Computed values

DFT (r2SCAN) gives trigonal Au₂NTi₂ (space group P3̄m1) a B0 of 165 GPa.
DFT (r2SCAN) predicts that the (112̄6) face of rhombohedral Re₃WZr₂ (space group R3̄) has a γ_surf of 3.01 J m⁻².
a Pourbaix diagram (r2SCAN, with tabulated energies of ions and oxides) gives GdBeAlO4 (space group Pnma) (pH: 7) an aqueous decomposition free energy ΔG_pbx at 1.23 V and pH 7 of 0.14 eV per atom, a mole fraction of constituent elements other than O and H leached or evolved as gas at 1.23 V, pH 7 of 33 % and a volume ratio of oxygen-containing solid products to the parent phase at pH 7 and 1.23 V of 0.5.
r2SCAN+rVV10 gives cubic BeHg₃Te₄ (space group P4̄3m) an average volume per atom of 31.2 Å3/atom.
DFT (r2SCAN) predicts that hexagonal GeTi₂ (space group P6̄2m) has a shear modulus of 81 GPa and a Young's modulus (Y) of 204 GPa.
hybrid DFT (HSE06) gives orthorhombic Ag₂FeSe₄Sn (space group Pmn2₁) a theoretical minimum direct band gap of 0.95 eV.
DFT (r2SCAN) predicts that hexagonal Au₂N₃Ta₄ (space group P6₃/mmc) has a net magnetic moment μ of 0.00 Bohr magnetons per atom.
DFT (r2SCAN) predicts that rhombohedral O₆Sr₄Tc (space group R3̄c) has a largest atomic magnetic moment of 1.68 μ_B, a volume magnetization μ0M of 0.00 T and a min(E_non-FM) − EFM of -15 meV per magnetic atom.
hybrid DFT (HSE06) predicts that full-Heusler Ru₂SnZr has a theoretical minimum direct band gap of 0.53 eV and a theoretical fundamental gap including spin–orbit effects of 0.46 eV.
r2SCAN+rVV10 predicts that CuRh2Te4 (space group C2/m) has a shear modulus of 31 GPa and a Young's modulus (Y) of 82 GPa.
DFT (r2SCAN) predicts that rhombohedral Ir₂S₃Si₃ (space group R3̄) has a formation energy per atom of -0.74 eV per atom.
DFT (r2SCAN) gives triclinic MgMo₃S₄ (space group P1) an average volume per atom of 18.1 Å3/atom.